DFT results

compound & symmetry & case & experiment & theory & remark & result \\
\hline
CsAgCdSe$_2$ & I$\bar{4}$m2 & lattice parameters set to CsAgCdTe$_2$ values & - & rev-vdW-DF2 & - & 50th-percentile optical transition energy 3.855 eV \\
Nb$_4$MnCrB$_4$ & P4/m & - & - & DFT-HSE06 & - & heat of formation -0.5 eV atom⁻¹ \\
TaNb2TiCo8 & P3m1 & - & - & PBEsol+DMFT & - & largest local d moment surviving at long times in the paramagnet 0.392 Bohr magnetons; maximum instantaneous local moment of a d shell 1.770 Bohr magnetons; quasiparticle mass enhancement factor m*/m$_b$ 1.488 \\
ReO3-type FeF$_3$ & Pm$\bar{3}$m & ++−− spin pattern & FeF3 (pyrochlore, Fd-3m): ordered moment = 3.32 μB (for Fe, neutron diffraction) & DFT-HSE06 & - & maximum local spin moment 4.157 Bohr magnetons; energy referenced to the calculation started from parallel spins -28.55 meV per Fe atom \\
Ca$_3$SiO & Imma & (010)-plane biaxial strain: -1.5% & unstrained Ca3SiO (Imma): band gap = 0.87 eV (powder, diffuse reflectance) & DFT-r2SCAN & - & computed minimum direct band gap 0.169 eV \\
CaNi2Al & P4/mmm & - & - & DFT-PBEsol & without LO-TO splitting & highest optical phonon frequency at Γ 290 cm-1 \\
Sr$_3$In$_2$O$_4$Te$_2$ & R$\bar{3}$m & P = 6 GPa & - & HSE12 & - & mean density of states in a window of roughly ±0.4 eV centred on E$_F$ 0.223 states/eV per atom \\
In$_3$AlGa$_2$N$_3$Sb$_3$ & P31m & - & - & DFT (LDA) & - & mean density of states in a window of roughly ±0.4 eV centred on E$_F$ 0.208 states/eV per atom \\
K2CaPbI6 & Fm-3m & - & - & DFT-r2SCAN & - & electron band mass 0.36 m0 \\
In$_5$AlGa$_2$PAs$_7$ & Pm & - & - & GW (G0W0@HSE06) & - & computed bandgap 0.9 eV \\
WTiS4 & P-6m2 & - & - & rev-vdW-DF2 & - & ρ$_{calc}$ 5.413 g cm⁻³; mean NN distance 2.422 Å; lattice parameter a 3.237 Å; length of lattice vector c 12.17 Å; ⟨d$_{NN}$⟩ (Ti site, 6-fold coordination) 2.414 Å \\
Pb3HgZnS5 & R3m & - & - & DFT (LDA) & - & electron band mass 0.64 m0 \\
SrPd$_2$In & R$\bar{3}$m & - & - & SevenNet-l3i5 (machine-learned potential) & without LO-TO splitting & highest optical phonon frequency at Γ 152 cm-1 \\
Sc$_2$GeTe$_4$ & I$\bar{4}$m2 & - & - & DFT-PBEsol & doubtful: the gap is so narrow that the bands may be crossed or inverted & computed minimum direct band gap 0.076 eV \\
GdAlH$_6$ & R$\bar{3}$m & - & - & PBEsol+SOC & - & hole conductivity effective mass (directional harmonic mean) 0.323 m0; maximum local spin moment 6.723 Bohr magnetons; maximum on-site orbital magnetic moment (absolute value) 0.029 Bohr magnetons \\
Tl$_2$Se$_5$ & C2/m & - & - & DFT-r2SCAN & doubtful & hole conductivity effective mass (directional harmonic mean) 0.437 m0 \\
LiZnBN2 & I-4m2 & - & - & DFT-HSE06 & - & C13 80.98 GPa; C33 234.3 GPa; C44 14.67 GPa; Hill-averaged Poisson ratio 0.359; longitudinal sound speed in the polycrystalline material 6.766 km/s; transverse acoustic velocity v$_T$ in polycrystalline form 3.170 km/s \\
C8H8OS2 & P-1 & +1.5% biaxial strain in the (001) plane & - & r2SCAN+D3(BJ) & doubtful & hole conductivity effective mass (directional harmonic mean) 4.310 m0 \\
YLuN$_2$ & P$\bar{3}$m1 & - & - & DFT-HSE06 & doubtful & imaginary refractive index (589 nm) 1.010 \\
CrGe$_2$ & P6$_2$22 & - & - & PET-OMat-S (machine-learned potential) & - & volume 14 A^3/atom \\
Ag$_2$SrO$_2$ & P$\bar{3}$m1 & - & - & BLYP & - & bulk elastic modulus 73 GPa \\
CuCoSnSe$_4$ & Imma & - & - & DFT-r2SCAN & - & ρ$_{calc}$ 6.326 g cm⁻³; mean NN distance 2.460 Å; lattice parameter a 7.393 Å; b 7.509 Å; length of lattice vector c 10.54 Å; ⟨d$_{NN}$⟩ (Co site, 6-fold coordination) 2.455 Å \\
BaEuAg$_2$Cu$_2$Ge$_4$ & C222 & - & - & DFT-r2SCAN & - & heat of formation -0.4 eV atom⁻¹ \\
K$_3$NaCl$_8$F$_4$ & I4/mmm & - & - & DFT-PBEsol & - & computed bandgap 2.0 eV \\